Computed values

| formula | symmetry | system | expt. | method | remark | result |
|---|---|---|---|---|---|---|
| tetragonal Fe4Ni3 | No. 139 | - | - | MACE-MPA-0 (machine-learned potential) | - | G_VRH 50.33 GPa; Young's modulus (Voigt–Reuss–Hill average) 138.0 GPa; stiffness matrix element C11 190.3 GPa; stiffness matrix element C12 176.1 GPa; stiffness matrix element C13 168.5 GPa; stiffness matrix element C33 201.3 GPa |
| tetragonal RuS4Sr2 | No. 139 | - | - | LDA | - | mean atomic volume 22 A^3/atom |
| tetragonal CaO4Ru | No. 141 | -1% biaxial strain parallel to (001) | - | MACE-MPA-0 (machine-learned potential) | - | E_strained − E_unstrained 1.068 meV atom⁻¹; mean biaxial stress (tension positive) -1.136 GPa |
| monoclinic CrN2W | No. 8 | - | - | HSE06 | - | maximum local spin moment 3.188 Bohr magnetons |
| monoclinic Hf5S3Te | No. 8 | - | - | SCAN+rVV10 | - | N(E) within ~0.2 eV of EF 0.472 states/eV per atom |
| NpO5S | - | atomically thin sheet, biaxially strained in plane by +3.6% | - | PBEsol | doubtful | work function 6.5 eV |
| tetragonal GaNi8 | No. 139 | - | - | r²SCAN | - | magnetic moment 0.5 μB/atom |
| cubic Cr3IrN | No. 221 | - | - | r2SCAN+SOC | - | calculated energy gap 0.0 eV |
| orthorhombic BS (boron monosulfide) | No. 42 | - | BS (R-3m): hole mass = 0.93 m_e (in the basal plane, 295 K, micro-ARPES) | r2SCAN+rVV10 | - | hole eff. mass (directional harmonic avg.) 0.654 m_0; median of the energy distribution of optical transitions 7.446 eV |
| orthorhombic InO7ScSi2 | No. 74 | -3% biaxial strain parallel to (001) | - | PET-MAD-S 1.6 (machine-learned potential) | - | mean atomic volume 9 A^3/atom |
| Mn2CrSe4 | P-42m | on the lattice of Cu2CrSe4 | - | rev-vdW-DF2 | doubtful | average nearest-neighbor distance 2.346 Å; average of the 4 shortest interatomic distances from the Mn site 2.357 Å |
| orthorhombic InSb (indium(III) antimonide) | No. 63 | - | InSb (F-43m): volume = 33.85 Å³/atom (diffraction) | r²SCAN | - | mean atomic volume 29 A^3/atom |
| triclinic C14H12CoN2O10 | No. 2 | at 8 gigapascals | - | HSE06 | - | magnetic moment 0.0 μB/atom |
| triclinic C18H10Cl2 | No. 2 | at 3 gigapascals | - | r2SCAN+D3(BJ) | - | hole eff. mass (directional harmonic avg.) 2.056 m_0 |
| tetragonal CaCl4Cu | No. 140 | - | - | optPBE-vdW | - | magnetic moment 0.2 μB/atom |
| fcc Ar | Fm-3m | at 4 GPa | - | HSE06+D3 | - | mean atomic volume 27 A^3/atom |
| rhombohedral Pt2Se3 | No. 166 | - | - | r2SCAN+rVV10 | - | E_f -0.2 eV/atom |
| trigonal Mo2S7SeSn2 | No. 156 | at 1 gigapascals | - | PBEsol | doubtful: the average over energy may be far from the value at the Fermi level itself, and can even change the other way | N(E) within ~0.4 eV of EF 0.379 states/eV per atom |
| tetragonal AuCu2Hg | No. 119 | - | - | r2SCAN+SOC | - | mean atomic volume 15 A^3/atom |
| triclinic Ge6S2Se3Te | No. 1 | -3% biaxial strain parallel to (001) | - | PBEsol | - | mean atomic volume 21 A^3/atom |
| C7H6ClN3O4S2 | P1 | - | volume = 11.34 Å³/atom (130 K, diffraction) | PET-OMAD-S+D3(BJ) (machine-learned potential) | - | mean atomic volume 11 A^3/atom |
| monoclinic NbV4Zr | No. 8 | - | - | r²SCAN | - | average of the 16 shortest interatomic distances from the Nb site 3.013 Å |
| W6CoPtNi4 | Amm2 | - | - | LDA | - | N(E) within ~0.4 eV of EF 0.794 states/eV per atom |
| Cr2Se2ClI | Pmm2 | +1% biaxial strain in the (001) plane | - | r2SCAN+rVV10 | - | mean atomic volume 25 A^3/atom |
| rhombohedral Pb6SSe6Sn | No. 160 | - | - | r2SCAN-L | doubtful: it includes the strain energy of another functional's geometry | E_f -0.6 eV/atom |
| trigonal C2Hf3 | No. 164 | - | - | r²SCAN | - | bulk modulus 168 GPa |
| calcite-type gallium orthoborate | - | - | - | r²SCAN | - | median of the energy distribution of optical transitions 12.29 eV |
| monoclinic C14H24N2NiO15P4 | No. 15 | - | - | DD-r2SCANH | - | magnetic moment 0.0 μB/atom |
| cubic NiReSn | No. 215 | at 20 gigapascals | - | r²SCAN | - | calculated energy gap 0.0 eV |
| tetragonal InMnZr2 | No. 123 | - | - | PBEsol | - | E_f -0.2 eV/atom |
| monoclinic O8SnTi3 | No. 3 | uniaxial strain ∥ [100]: +1.5%, transverse dimensions constant | - | HSE06 | - | calculated direct band gap 4.083 eV |
| orthorhombic Co4Fe2GeSi3 | No. 25 | +2% [001] uniaxial strain | - | PBEsol | - | largest Si–ligand distance in the first coordination shell 2.554 Å; average strain perpendicular to the loading direction -0.497 % |